Computed values

intermetallic FeCoNi in P3m1, +2% uniaxial strain along [0001] by PBE+D2 => density of states within about 0.2 eV of the Fermi level 1.158 states/eV per atom, mean Fermi velocity 2.630 10⁵ m/s, spin polarisation near the Fermi level -66.29 %, largest spin moment on one atom 2.440 μB
C54-titanium disilicide, at 2.5 GPa by PET-OMat-S (machine-learned potential) => volume 13.9 Å³ per atom [observed: TiSi2 (Fddd) at ambient pressure: volume = 14.14 Å³/atom (diffraction)]
PbSiSb2 in R3m, at 2 GPa by r²SCAN+rVV10 => density of states within about 0.2 eV of the Fermi level 0.356 states/eV per atom
GaAlP2 in P-4m2, +1.5% biaxial strain in the (001) plane by GGA-PBE => volume 21.2 Å³ per atom
magnesium nickel phosphide Mg₂Ni₃P in R3̄m, +1.5% uniaxial strain along [0001] by GGA-PBE => density of states within about 0.2 eV of the Fermi level 0.523 states/eV per atom, energy relative to the unstrained cell 1.983 meV/atom, uniaxial stress, positive in tension 3.377 GPa
half-Heusler TiPtSn, -3% biaxial strain in the (001) plane by GGA-PBEsol => volume 18.9 Å³ per atom [observed: unstrained TiPtSn (F-43m): volume = 19.48 Å³/atom (diffraction)]
Zr₂InC MAX phase by DFT-LDA => density of states within about 0.2 eV of the Fermi level 0.290 states/eV per atom
orthorhombic tridymite (silica) in C222₁, +2% uniaxial strain along [010] by GGA-PBE => volume 15.9 Å³ per atom [observed: unstrained SiO2 (C2221): volume = 15.08 Å³/atom (diffraction)]
rubidium chloride RbCl₃ in I4/mmm by GGA-PBEsol => energy of formation -0.65 eV per atom
barium lanthanum tantalum oxide Ba₃LaTa₃O₁₂ in R3m by GGA-PBEsol => density 8.154 g/cm³, mean distance to the nearest neighbour 2.089 Å, lattice constant a 5.733 Å, lattice constant c 27.59 Å, mean distance from the Ba site to its 12 nearest neighbours 2.850 Å
marcasite-type ruthenium diphosphide in Pnnm by GW (G0W0@PBE) => calculated smallest direct gap 1.491 eV
rubidium lithium selenide RbLiSe in F4̄3m by r2SCAN meta-GGA => energy of formation -1.04 eV per atom